Formula; Symmetry; System; Functional; Remark; Result; lab value
FeMg3S8; R-3; -1.5% biaxial strain in the (11-20) plane; DFT-PBEsol; -; "strain energy 4.178 meV per atom; ⟨σ∥⟩ (tension positive) -2.604 GPa"; -
Ba2BiSbS6; C2/m, monoclinic; +1.5% uniaxial strain along [100]; DFT-PBE; doubtful; N(E) within ~0.2 eV of EF 0.140 states/eV per atom; -
TiSiO4; C2, monoclinic; +1.5% biaxial strain in the (001) plane; PET-OMat-S (machine-learned potential); -; "strain energy 4.609 meV per atom; ⟨σ∥⟩ (tension positive) 2.395 GPa"; -
ordered Sn0.25Si0.25Ge0.5; P3m1, trigonal; -; PET-MAD-S 1.6 (machine-learned potential); -; volume per atom 25.1 Å³ per atom; -
MnPtNi2; P2/m, monoclinic; -; DFT-PBE; -; magnetic moment 1.29 μB per atom; -
MgCdZn2S4; P3m1, trigonal; +1% biaxial strain in the (0001) plane; DFT-PBEsol; without LO-TO splitting; top zone-centre optical mode 372 cm-1; -
ordered Si0.5Sn0.5; Fm-3m, cubic; -; DFT-PBE; -; volume per atom 22.6 Å³ per atom; -
WGe2; I4/mmm, tetragonal; at 3 GPa; PET-OMAD-S (machine-learned potential); -; lowest optical-branch frequency at the BZ center (negative for an imaginary mode) 172.9 cm-1; -
CrSbO4; Cmcm; -; AM05; "not the ground state; doubtful: it includes the strain energy of another functional's geometry"; ΔEf -1.30 eV atom⁻¹; -
TaMo2Co8Ni; Pmm2, orthorhombic; -; MACE-MPA-0 (machine-learned potential); -; lowest optical-branch frequency at the BZ center (negative for an imaginary mode) 95.84 cm-1; -
Cs2AgBiCl6; Fm-3m, cubic; on the lattice of Cs2AgInCl6; DFT-PBE; without LO-TO splitting; top zone-centre optical mode 289 cm-1; unstrained Cs2AgBiCl6 (Fm-3m): highest zone-centre phonon = 280 cm⁻¹ (single crystal, Raman spectroscopy at 532 nm)
tetragonal ZrO2; -; -; GW (G₀W₀@PBE); -; calculated bandgap 5.51 eV; band gap = 5.8 eV (tetragonal)